{"compound": "ZrTi2O", "space_group": "Imma", "measured": "ZrTi2O (Cmmm): volume 15.04 Å³/atom (diffraction)", "method": "DFT-LDA", "remark": "doubtful: the cells may differ in a second way, such as a distortion that only some of them made, so their differences needn't come from the stated change", "average volume per atom [Å^3/atom]": 14}
{"compound": "BaIr2Co", "space_group": "R3m", "method": "r²SCAN", "average volume per atom [Å^3/atom]": 23}